Simulation summary

1. TiInF₆ (R3̄): SevenNet-l3i5 (machine-learned potential) (remark: doubtful: it relaxed to a cell whose proportions differ from the given one's by over 8%) lowest optical phonon frequency at Γ (imaginary shown as negative) 27.38 1/cm
2. Ca₃SiO (Imma): HSE06 computed band gap 0.6 eV [measured: band gap 0.87 eV (powder, diffuse reflectance)]
3. Ba₃NiO₄ (R3̄c), +1% (0001) biaxial strain, out-of-plane dimension fixed: HLE16 computed band gap 0.9 eV
4. Li2GeSe3 (Imm2): EV93 computed direct gap E_g,dir 1.067 eV